First-principles data

According to HSE, cubic ordered Ga0.75Al0.25Sb (P-43m, cubic) has a calculated Eg^dir of 1.09 eV. According to r2SCAN+U, WMoO4 (P-6m2) has a calculated Eg^dir of 1.59 eV. At the HSE level, LiTl2CrF6 (R-3m) shows a calculated Eg^dir of 5.13 eV. At the HSE level, rhombohedral Sn2AgPtZrTm (R3m, rhombohedral) (remark: 4f levels left out) shows a calculated Eg^dir of 1.54 eV and a calculated Eg^SOC of 0.41 eV. In the lab, CaH2 (Pnma) shows a density of 1.9 g/cm³ (298 K). According to HSE06+D3, CaH2 (Fm-3m) has a calculated Eg^dir of 4.16 eV and a density of 1.84 g cm⁻³. As measured, NaTaO3 (Pnma) has a band gap of 4.1 eV (orthorhombic, direct). According to HSE, orthorhombic sodium tantalum oxide (Pnma, orthorhombic) has a calculated Eg^dir of 4.21 eV. According to HSE, Al9Sb7Te3 (Imm2) has a calculated Eg^dir of 0.36 eV. At the HSE level, triclinic Sr2B6O11 (P-1, triclinic) shows a calculated Eg^dir of 6.98 eV. At the HSE06+D3 level, rhombohedral HgGeO3 (R-3, rhombohedral) shows a calculated Eg^dir of 1.87 eV, a density of 9.20 g cm⁻³ and an energy above the convex hull of competing phases of 53 meV per atom. According to HSE06+D3, orthorhombic CaZrS3 (calcium zirconium sulfide) (Pnma, orthorhombic) has a calculated Eg^dir of 1.18 eV, a density of 3.67 g cm⁻³ and an energy above the convex hull of competing phases of 11 meV per atom. According to HSE, orthorhombic BaRbP (Pbcn, orthorhombic) has a calculated Eg^dir of 2.13 eV and a calculated Eg^SOC of 2.04 eV. At the HSE level, triclinic In2Sc4PdCaNa10O16 (P-1, triclinic) shows a calculated Eg^dir of 4.07 eV and a calculated Eg^SOC of 4.00 eV. According to r2SCAN+U, monoclinic VOF (vanadium(III) oxyfluoride) (P21/m, monoclinic) has a calculated Eg^dir of 1.00 eV. According to r²SCAN, orthorhombic Cs4TeI2 (Cmmm, orthorhombic) has a calculated Eg^dir of 1.94 eV. According to HSE, triclinic ZrBiYPbO6 (P-1, triclinic) has a calculated Eg^dir of 3.25 eV. Measurements on GeSe (orthorhombic layered, Pnma) find a smallest direct gap of 1.21 eV (300 K, photoreflectance). At the HSE level, GeSe (R3m) shows a calculated Eg^dir of 0.86 eV.